{"formula": "α-BiBO", "xc": "vdW-DF2", "bulk modulus K [GPa]": 50, "expt.": "bulk modulus = 38 GPa (high-pressure powder XRD)"}